Computed values

crystal, symmetry, experiment, method, cell length a [angstrom]
HoPt3, Pm-3m, a = 4.064 Å (diffraction), rVV10, 4.155